DFT results

MgZnSe2 [P3m1] by SevenNet-l3i5 (machine-learned potential) => elastic constant C44 14.46 GPa, Poisson's ratio (Hill average) 0.342, longitudinal speed of sound in a polycrystal 4.194 km/s, transverse speed of sound in a polycrystal 2.055 km/s, elastic Debye temperature 233.6 K
AlBaGeH [P3m1, No. 156] by DFT (PBEsol) => volume 21 Å³ per atom [measured: volume 21.32 Å³/atom (300 K, diffraction)]